Computed values

InCl3 (C2/m)
functional: PET-OMat (a learned potential that was trained on PBE), at its own relaxed structure and not DFT's
heat of formation: -1.11 eV/atom
measured: formation enthalpy = -537 kJ/mol (298 K)

α-Cs3Sb2Cl9 (P321), on the r2SCAN+rVV10 structure
functional: TASK
calculated band-gap energy: 3.03 eV
measured: optical gap = 2.86 eV (single crystal, 295 K, UV-vis absorption edge)

monazite samarium phosphate
functional: PBE0
remark: 4f levels left out
calculated minimum vertical gap between the valence and conduction bands: 8.41 eV

perovskite yttrium orthoferrite
functional: HSE06+D3
remark: without LO-TO splitting
highest-frequency Γ mode without LO–TO splitting: 686 cm⁻¹

rock-salt magnesium sulfide
functional: GGA-PBEsol
TO phonon frequency at Γ: 242 cm⁻¹
measured: zone-centre TO phonon = 251 cm⁻¹ (NaCl type)

ZrSiS (zirconium silicon sulfide) (P4/nmm)
functional: optB88-vdW
heat of formation: -1.28 eV/atom

FeGe2 (iron digermanide) (I4/mcm)
functional: r²SCAN
E_coh: 4.04 eV/atom

Tl3CuNb2Se12 (P2_1/c)
functional: r²SCAN0
calculated band-gap energy: 2.59 eV

NaB15 (Imma)
functional: rev-vdW-DF2
a: 5.832 Å
cell length b: 10.271 Å
unit cell dimension c: 8.422 Å
measured: a = 5.847, b = 10.298, c = 8.415 Å (diffraction, on the paper's own axes)

CaB4O7 (calcium tetraborate) (P2_1/c)
functional: r²SCAN+D3
heat of formation: -2.82 eV/atom
measured: formation enthalpy = -3488 kJ/mol (298 K)

Ta4AlC3 (P63/mmc)
functional: LAK
bulk elastic modulus: 249 GPa
measured: bulk modulus = 261 GPa (powder, anvil cell compression)

Co2Si (dicobalt silicide) (Pnma)
functional: revTPSS
a: 4.797 Å
cell length b: 3.679 Å
unit cell dimension c: 6.952 Å
measured: a = 4.906, b = 3.729, c = 7.09 Å (powder, Guinier X-ray diffraction, on the paper's own axes)

CsCdAuS2 (Cmme), structure from r2SCAN with the rVV10 vdW correction
functional: r²SCANh
calculated band-gap energy: 3.16 eV
measured: CsCdAuS2 (orthorhombic): band gap = 3.06 eV

EuWO4 (europium(II) tungstate) (I4_1/a)
functional: BLYP
magnetic moment: 1.17 μB/atom

Cs2MgGe3Se8 (P2_12_12_1)
functional: r²SCAN
heat of formation: -0.85 eV/atom

L12 FeNi3 (Pm-3m)
functional: r²SCAN+rVV10
E_coh: 5.04 eV/atom

calcite calcium carbonate (R-3c)
functional: GGA-PBEsol
bulk elastic modulus: 81 GPa
measured: bulk modulus = 71 GPa (calcite)

lacunar spinel GaNb4S8
functional: SCAN
a: 10.021 Å
measured: a = 10.02 Å (X-ray diffraction)

Magnéli phase W10O29
functional: r²SCAN
E_coh: 6.46 eV/atom

LiBH4 (lithium borohydride) (Pnma)
functional: vdW-DF-cx
heat of formation: -0.32 eV/atom
measured: formation enthalpy = -184 kJ/mol, or -0.318 eV/atom (298 K)

FeSO4 (Pnma)
functional: PET-OMATPES (a learned potential that was trained on r²SCAN), at its own relaxed structure and not DFT's
heat of formation: -1.45 eV/atom
measured: FeSO4 (phase not stated): formation enthalpy = -928.4 kJ/mol (298 K)

ScF3 (scandium fluoride) (Pm-3m)
functional: revTPSS
volume: 16.6 Å³/atom
measured: volume = 16.15 Å³/atom (300 K, diffraction)

SrTa2O6 (strontium metatantalate) (Pnma)
functional: GGA-PBE
heat of formation: -3.02 eV/atom

ilmenite-type magnesium titanate
functional: PBE0
isotropic modulus of rigidity: 95.7 GPa
effective isotropic Young modulus Y: 244 GPa
isotropic Poisson's ratio: 0.275
elastic stiffness c11: 353 GPa
elastic stiffness c12: 149 GPa
elastic stiffness c13: 89.9 GPa